- C14 Laves phase MgZn2: r²SCAN volume 16.0 Å3/atom; vs observed: volume 16.23 Å³/atom (diffraction)
- Ni (Fm-3m): WC volume 10.4 Å3/atom; vs observed: volume 10.94 Å³/atom (diffraction)
- NaCl-type SnSe, +1.6% equibiaxial strain in (001): SevenNet-l3i5 (machine-learned potential) volume 28.6 Å3/atom; vs observed: unstrained SnSe (Fm-3m): volume 27.27 Å³/atom (diffraction)
- 8H-ZnS (P63mc): GGA-PBE volume 20.2 Å3/atom; vs observed: volume 19.71 Å³/atom (8-layer polytype, diffraction)
- Hf2VN3 (P-3m1), +1.2% biaxial strain in the (11-20) plane: MACE-MPA-0 (machine-learned potential) volume 10.9 Å3/atom
- ordered Zr0.5Hf0.5Se2 (P-3m1): PBE+D3(BJ) volume 24.3 Å3/atom
- Cd3MnAs2I2 (P3m1), spins antiparallel between neighbouring (0001) planes: GGA-PBEsol volume 31.9 Å3/atom
- Pb2GaVO6 (P4/mmm), at 4 GPa: PET-OMat-S (machine-learned potential) volume 11.9 Å3/atom
- W3ZrSe8 (Pmm2): rev-vdW-DF2 volume 21.9 Å3/atom
- TaCoAl (Cmmm): r²SCAN volume 14.1 Å3/atom
- Mn2FeSi12 (P-1): GGA-PBE volume 14.5 Å3/atom
- Sc2AuGaGe2 (Pmm2): MACE-MPA-0 (machine-learned potential) volume 18.7 Å3/atom
- ordered Mg0.375Zn0.625O (Pm), +1% equibiaxial strain in (001): PET-MAD-S 1.6 (machine-learned potential) volume 12.4 Å3/atom
- SrAl4O7 (C2/c): CHGNet 0.3.0 (machine-learned potential) volume 13.5 Å3/atom; vs observed: volume 13.03 Å³/atom (diffraction)
- SrCuNiAs2 (I-4m2), uniaxial strain ε = +1.5% along [100]: GGA-PBEsol volume 17.6 Å3/atom
- CaMg2Bi2 (P-3m1): PET-OMat-S (machine-learned potential) volume 30.9 Å3/atom; vs observed: volume 29.57 Å³/atom (173 K, diffraction)
- TiHfCN (R3m), uniaxial strain ε = +3.6% along [1-100]: MACE-MPA-0 (machine-learned potential) volume 11.2 Å3/atom
- CrNi2B3 (Amm2): GGA-PBEsol volume 8.0 Å3/atom
- GeBiSbSe4 (I-4m2), P = 4.5 GPa: GGA-PBEsol volume 24.5 Å3/atom
- TaN (I41md), +1% equibiaxial strain in (001): SevenNet-0+D3(BJ) (machine-learned potential) volume 10.9 Å3/atom; vs observed: unstrained TaN (P6/mmm): volume 11.28 Å³/atom (diffraction)
- CuAl4 (Ccce), P = 2.5 GPa: MACE-MPA-0 (machine-learned potential) volume 16.4 Å3/atom
- LaGa2 (P6/mmm): SevenNet-0 (machine-learned potential) volume 24.1 Å3/atom; vs observed: volume 23.71 Å³/atom (diffraction)
- ordered Zn0.25Cd0.75S (P-43m), P-42m site ordering: GGA-PBE volume 24.5 Å3/atom
- bcc K: AM05 volume 74.1 Å3/atom; vs observed: volume 71.77 Å³/atom (66 K, diffraction)